compound & space group & system & functional & remark & result & experimental value \\
\hline
TaMoS2Se2 & P3m1, No. 156 & As substitutional on S (As_S) (next to 3 Mo), -1.5% (0001) epitaxial strain, dopant fraction 1/8 & PBE+D3(BJ) & doubtful & density of states within about 0.4 eV of the Fermi level 0.494 states/eV per atom & - \\
BaSrZrTiO6 & Pmm2, No. 25 & - & vdW-DF-C09 & - & volume 13.4 Å³/atom & - \\
MnP-type palladium monogermanide & - & (010) facet, 7.0 Å thick film & GGA-PBEsol & - & work function 4.55 eV & - \\
Zr2NiZnAl2 & C2/m & (010) surface, 7.6 Å film & GGA-PBEsol & - & density of states within about 0.2 eV of the Fermi level 0.903 states/eV per atom & - \\
Cu2GaAlO4 & P-3m1, No. 164 & (10-10) facet, 12.6 Å thick film & r²SCAN & doubtful: it includes the strain energy of another functional's geometry & surface energy 1.00 J/m2 & - \\
InGa3Te4 & P3m1 & neutral Ga vacancy (site 2 of 3), 32-atom cell & DFT-LDA & doubtful & net spin moment of the cell 0.011 μB; largest spin moment on one atom 0.001 μB & - \\
CrSiTe3 (chromium silicon telluride) & R-3, No. 148 & neutral Cr self-interstitial (Cr_i), 30-atom simulation cell & rev-vdW-DF2 & - & largest shift of a host atom 0.085 Å & - \\
Mg3ZnO4 & Cm, No. 8 & F substitutional on O (F_O) (site 4 of 8), F doping level: 12.5% & r²SCAN & - & lattice constant a 10.48 Å; lattice constant b 3.513 Å; lattice constant c 10.50 Å; mean distance from the doped site to its 5 nearest neighbours 2.209 Å; change in volume per atom 4.179 % & - \\
GeSi3O8 & Cmmm, No. 65 & neutral Ge on the Si site (Ge_Si) (site 2 of 2), 24-atom simulation cell & PBE0@PBE & - & computed widest gap near the Fermi level 6.737 eV; computed gap between filled and empty levels 6.737 eV & - \\
ilmenite-type magnesium metagermanate & - & - & DFT-LDA & - & lattice constant a 4.919 Å; lattice constant c 13.60 Å; density 5.065 g/cm³; mean distance to the nearest neighbour 1.887 Å; mean distance from Ge to its 6 nearest neighbours 1.901 Å & a = 4.932, c = 13.723 Å (ilmenite, 40 K, X-ray powder diffraction), density 4.97 g/cm³ (ilmenite) \\
La2Ni2Ga3Al & Cmmm & - & MACE-MPA-0 (machine-learned potential) & - & bulk modulus 75 GPa & - \\
SnSiC2 & I-42d, No. 122 & (110) facet, 10.1 Å thick film & PET-OMat-S (machine-learned potential) & - & surface energy 2.23 J/m2 & - \\